With r²SCAN+rVV10, we obtain for VO2F (space group P21/c) an energy of formation of -2.62 eV/atom. Calculations on BaSrFe2O6 (space group P4/mmm) with r2SCAN meta-GGA yield an energy of formation of -2.24 eV/atom. With r2SCAN meta-GGA, we obtain for ThRhGa (space group P-62m) an energy of formation of -0.95 eV/atom. With DFT (PBE), we obtain for Na2GeO3 (space group Cmc21) an energy of formation of -1.77 eV/atom. Calculations on As4S7 (space group Cm) with r²SCAN+D4 yield an energy of formation of 0.03 eV/atom. Experimentally, MgSeO4 (phase not stated) has a formation enthalpy of -968.51 kJ/mol (298 K). Calculations on MgSeO4 (space group Cmcm) with DFT (PBE) yield an energy of formation of -1.40 eV/atom. Calculations on Na4Ba5Pd5 (space group Pm) with DFT (PBEsol) yield an energy of formation of -0.30 eV/atom. With DFT (PBE), we obtain for TaMo2Ge3Si3 (space group P4/nmm) an energy of formation of -0.31 eV/atom. Calculations on EuZnGaO4 (space group R3m) with r2SCAN meta-GGA yield an energy of formation of -2.30 eV/atom. Calculations on Ba3TiS5 (space group I4/mcm) with DFT (PBE) yield an energy of formation of -1.92 eV/atom. With r2SCAN meta-GGA, we obtain for NaLuO2 (space group R-3m) an energy of formation of -3.06 eV/atom. With r2SCAN meta-GGA, we obtain for MgMn3Co2Ni2 (space group Pn-3m) an energy of formation of -0.15 eV/atom. Calculations on half-Heusler TiIrSn with DFT (PBE) yield an energy of formation of -0.56 eV/atom. With r2SCAN meta-GGA, we obtain for KCl7 (space group P21/m) an energy of formation of -0.63 eV/atom. With HSE06 hybrid DFT, we obtain for CsCuF6 (space group R-3) an energy of formation of -1.35 eV/atom. Calculations on Li2GeP2 (space group I-42d) with HSE06 hybrid DFT yield an energy of formation of -0.48 eV/atom. Calculations on TiFe2P (space group Fm-3m) with r2SCAN meta-GGA yield an energy of formation of -0.38 eV/atom. With r2SCAN meta-GGA, we obtain for RbKFe4S6 (space group Amm2) an energy of formation of -0.92 eV/atom. Calculations on YRh3Tl2 (space group P-3m1) with r2SCAN meta-GGA yield an energy of formation of -0.38 eV/atom. Calculations on NiGa2Se4 (space group P-3m1) with r²SCAN+rVV10 yield an energy of formation of -0.61 eV/atom. Calculations on Ba2InTaO6 (space group R-3m) with r2SCAN meta-GGA yield an energy of formation of -2.94 eV/atom. Experiment gives Bi2O2Se (I4/mmm) a formation enthalpy of -438 kJ/mol (give or take 0.035, at 298 K, from decomposition pressures). Calculations on Bi2O2Se (space group I4/mmm) with r²SCAN+D4 yield an energy of formation of -1.10 eV/atom. Calculations on Ba4Sb2IBr (space group R-3m) with r²SCAN+rVV10 yield an energy of formation of -1.73 eV/atom. Calculations on YSc6NCl12 (space group R-3) with r²SCAN+rVV10 yield an energy of formation of -2.32 eV/atom. Calculations on Cs2PbSn (space group C2) with r²SCAN+rVV10 yield an energy of formation of -0.35 eV/atom. Calculations on LiAu3Bi3 (space group P63/m) with r2SCAN meta-GGA yield an energy of formation of -0.10 eV/atom. With r2SCAN meta-GGA, we obtain for V5Al2B4 (space group Immm) an energy of formation of -0.68 eV/atom. Calculations on Li3Co5O10 (space group C2/m) with r2SCAN meta-GGA yield an energy of formation of -1.54 eV/atom. With r2SCAN meta-GGA, we obtain for Ca2Mg17 (space group R-3m) an energy of formation of -0.03 eV/atom. Calculations on CsAgTe2 (space group I4/mmm) with r²SCAN+rVV10 yield an energy of formation of -0.60 eV/atom. With r2SCAN meta-GGA, we obtain for TiBeB2 (space group Cmcm) an energy of formation of -0.79 eV/atom. Calculations on YAg3O (space group P4/nmm) with r2SCAN meta-GGA yield an energy of formation of -1.27 eV/atom.